Calculations on BaFe2O6Zr in #123 with r²SCAN (remark: doubtful) yield a net magnetic moment μ of 0.8 μB/atom. Measurements on unstrained Au2P3 (C2/m) find a volume of 18.77 Å³/atom (diffraction). With vdW-DF-cx, we obtain for Au2P3 in #12 (uniaxial strain ∥ [010]: +1.6%) a cell volume per atom of 19 Å3/atom.